Computed values

At the GGA-PBE level, cubic magnesium monoxide [Fm-3m] (biaxial ε<sub>∥</sub> = -1.2%, (001) plane) shows a volume of 9 Å³ per atom. Experiment gives unstrained MgO (Fm-3m) a volume of 9.35 Å³/atom (300 K, diffraction).
According to LAK, PbTi2SiO6 [P4mm] has a formation energy of -2.5 eV per atom.
At the WC level, Al2PAs [R3m] (+3.6% biaxial strain in the (0001) plane) shows a volume of 23 Å³ per atom.
At the MS2 level, NbW3 [R-3m] (remark: doubtful: it includes the strain energy of another functional's geometry) shows a formation energy of 0.5 eV per atom.
At the HSE level, tetragonal TiZrMg<sub>2</sub>O<sub>6</sub> [P4/mmm] shows a calculated smallest direct gap of 2.488 eV.
According to HSE, Sb2Se2Te [R3m] (-2% biaxial strain in the (0001) plane) has a calculated band gap of 0.4 eV.
At the LDA level, tetragonal PbTiSr<sub>2</sub>O<sub>6</sub> [P4/mmm] (at 6 GPa) shows a calculated smallest direct gap of 1.122 eV.
According to GGA-PBE, a sheet of InGaO2 has a mean in-plane Young's modulus of the sheet of 90.29 N/m.
According to MACE-MPA-0 (machine-learned potential), MnCuCd2 [P4/mmm] (-1.2% biaxial strain in the (001) plane) has a volume of 17 Å³ per atom.
At the HSE06@PBE level, monoclinic Ge<sub>8</sub>SSe<sub>3</sub>Te<sub>4</sub> [Pm] shows a calculated smallest direct gap of 0.709 eV.
According to LDA, θ-aluminum(III) oxide [C2/m] (+1.2% [001] uniaxial strain) has a calculated smallest direct gap of 4.763 eV. Experimentally, unstrained Al2O3 (R-3c) has a band gap of 8.8 eV.
According to SevenNet-l3i5 (machine-learned potential), TaNbAsP [Cm] has a lowest optical phonon at the zone centre (negative if imaginary) of 87.33 cm⁻¹.